At the DFT-HSE06 level, tetragonal ordered Mg<sub>0.5</sub>Hg<sub>0.5</sub>Se (P-4m2) shows a computed band gap of 1.33 eV.

According to DFT-r2SCAN, monoclinic PbCd<sub>2</sub>S<sub>3</sub> (C2/c) has a computed band gap of 0.70 eV.

According to DFT-HSE06, PtAgCuAl (Pmmm) has a computed band gap of 0.00 eV.

At the DFT-HSE06 level, Al4As3Sb (I-42m) shows a computed band gap of 1.76 eV.

According to DFT-PBEsol, tetragonal BaLaTi<sub>2</sub>N<sub>5</sub> (P4/mmm) (+1.5% strain along [001], no Poisson relaxation) has a computed band gap of 0.00 eV.

At the evGW0@r²SCAN level, triclinic ordered Ag<sub>2</sub>ZnSn<sub>0.5</sub>Si<sub>0.5</sub>O<sub>4</sub> (P1) (-2.4% equibiaxial strain in (100)) shows a computed band gap of 1.59 eV.

At the BEEF-vdW level, IrAg2CuAl4 (P3m1) shows a computed band gap of 0.00 eV.

According to r²SCAN+D3(BJ), monoclinic C<sub>18</sub>H<sub>12</sub>N<sub>2</sub>O<sub>2</sub> (C2) has a computed band gap of 2.99 eV.

At the DFT-HSE06 level, Hf2BiSb3 (Fmm2) shows a computed band gap of 0.00 eV.

At the DFT (LDA) level, orthorhombic CaCu<sub>2</sub>TiS<sub>4</sub> (I222) (3 GPa) shows a computed band gap of 0.00 eV.

At the LDA (VWN) level, tetragonal Fe<sub>2</sub>CoNi (P4/mmm) (-4.5% biaxial (110) strain at constant perpendicular cell length) shows a computed band gap of 0.00 eV.

At the GW (G₀W₀@HSE06) level, monoclinic KAgHgS<sub>2</sub> (C2/m) (-3% equibiaxial strain in (010)) shows a computed band gap of 1.52 eV.

According to DD-r²SCANH, monoclinic Pb<sub>2</sub>CN<sub>2</sub>Cl<sub>2</sub> (C2/m) has a computed band gap of 3.83 eV.

At the DD-RSH-CAM level, NaSrRhF6 (P312) (+0.8% biaxial strain in the (0001) plane) (remark: doubtful: the step to a band edge, which was taken from another method's bands, may not hold here) shows a computed band gap of 9.37 eV.

According to DFT-PBEsol, monoclinic ScIn<sub>2</sub>SiS<sub>2</sub> (C2/c) (4 GPa) has a computed band gap of 0.00 eV.

According to DFT-HSE06, monoclinic ordered Al<sub>0.25</sub>In<sub>0.125</sub>Ga<sub>0.625</sub>As<sub>0.875</sub>Sb<sub>0.125</sub> (Pm) (-1% uniaxial strain parallel to [001]) has a computed band gap of 0.49 eV.

At the HSE12 level, monoclinic SnZrSSe<sub>3</sub> (P2<sub>1</sub>/m) shows a computed band gap of 1.54 eV.

According to DD-RSH-CAM, rhombohedral C<sub>4</sub>Cl<sub>3</sub>CoO<sub>4</sub>Ge (R3) (at the lattice parameters of C<sub>4</sub>Cl<sub>3</sub>CoO<sub>4</sub>Sn) has a computed band gap of 7.42 eV.

According to DFT-HSE06, corundum-type Mg<sub>4</sub>Ta<sub>2</sub>O<sub>9</sub> (P-3c1) has a computed band gap of 5.97 eV.

At the DFT-HSE06 level, CdS2O7 (P-1) shows a computed band gap of 6.26 eV.

According to TASK, rhombohedral Ag<sub>3</sub>NbS<sub>3</sub>Te (R3m) (at the lattice parameters of Ag<sub>3</sub>VS<sub>3</sub>Te) has a computed band gap of 1.93 eV.

At the DFT-HSE06 level, zircon GdVO<sub>4</sub> (-0.8% uniaxial strain parallel to [001]) shows a computed band gap of 4.47 eV.

According to DFT-HSE06, cubic TiMnIrRu (P-43m) has a computed band gap of 0.00 eV.

At the MS-B86bl level, MoO<sub>3</sub>-II (P2<sub>1</sub>/m) shows a computed band gap of 2.14 eV. In the lab, MoO3 (Pnma) shows a band gap of 2.9 eV.

At the DFT-HSE06 level, CsCl-type TiRu (sheared by +6.75% between the [110] and [001] axes) shows a computed band gap of 0.00 eV. When unstrained TiRu (B2, Pm-3m) is measured, the band gap is 0 eV (a metal, no gap).

At the DFT-HSE06 level, monoclinic ordered Ag<sub>2</sub>Sn<sub>0.5</sub>Si<sub>0.5</sub>S<sub>3</sub> (Cm) (sheared by +4.5% between the [100] and [010] axes) shows a computed band gap of 0.95 eV.

At the DFT-HSE06 level, rhombohedral K<sub>3</sub>TeO<sub>3</sub>F<sub>3</sub> (R3) (+3% biaxial (0001) strain at constant perpendicular cell length) shows a computed band gap of 4.55 eV.

According to revPBE0, C28H24N2O4S4 (P-1) (at 1 GPa) has a computed band gap of 2.30 eV.

At the DFT-HSE06 level, tetragonal LaLuV<sub>2</sub>O<sub>8</sub> (I-4m2) (-0.8% equibiaxial strain in (100)) shows a computed band gap of 4.47 eV.

According to DD-RSH-CAM, C14H18Au2Cl4N2 (C2/m) (+0.75% biaxial strain in the (001) plane) has a computed band gap of 4.00 eV.

At the r²SCAN+rVV10 level, cubic WPbO<sub>4</sub> (P2<sub>1</sub>3) (at the lattice parameters of WSnO<sub>4</sub>) shows a computed band gap of 4.80 eV. Experimentally, unstrained WPbO4 (I41/a) has an optical gap of 4.3 eV (exciton peak from polarized reflectivity).

At the HSE06+D3 level, triclinic C<sub>6</sub>H<sub>10</sub>Cl<sub>4</sub>N<sub>4</sub>Sn (P-1) shows a computed band gap of 2.53 eV.